orthorhombic CrB (space group Cmcm, no. 63); DFT-PBE; atomic volume: 8.3 A^3/atom [measured: volume = 8.55 Å³/atom (diffraction)]
trigonal Sn2GeSeTe2 (space group P3m1, no. 156); DFT-PBEsol (remark: doubtful); hole effective mass (harmonic mean over directions): 0.263 m₀
Pd(001) surface, 5.8 Å film; PET-MAD-S 1.6 (machine-learned potential); surface energy σ: 1.76 J/m^2 [measured: Pd (fcc, Fm-3m): mean surface energy = 2.1 J/m²]
B2 IrAl (space group Pm-3m); PET-OMAD-S (machine-learned potential); formation energy: -0.92 eV per atom [measured: formation enthalpy = -185.5 kJ/mol (powder, direct synthesis calorimetry)]